How well do first-principles methods describe C4H10N2O2 (Pnma)?

Volume. In the lab it is 10.03 Å³/atom (293 K, diffraction). Calculations give 9.345 Å³/atom with r2SCAN+D4, 9.397 Å³/atom with HSE06+D3, 9.274 Å³/atom with r2SCAN+D3(BJ), 9.396 Å³/atom with rVV10, 9.631 Å³/atom with SevenNet-l3i5+D3(BJ) (machine-learned potential) and 9.19 Å³/atom with r2SCAN+rVV10.